DFT results

crystal  space group  functional  result  measured
Ga2CuAsS2  I-4m2, tetragonal  HSE06  lattice thermal conductivity along the most conductive direction at 300 K from the Boltzmann transport equation with HSE06 10.89 W/m-K  -
InKTe2  I4/mcm, tetragonal  r²SCAN  atomic volume 35.2 Å³/atom  volume 33.53 Å³/atom (diffraction)
SrNb2O6 (strontium metaniobate)  C2/c, monoclinic  r2SCAN+rVV10  computed band gap 3.49 eV  SrNb2O6 (P21/c): band gap 4.18 eV (powder, UV-vis diffuse reflectance absorption edge)
Al4ZnBa3  Pmmn, orthorhombic  r2SCAN, from the optical spectrum  intraband plasma frequency 2.04 eV  -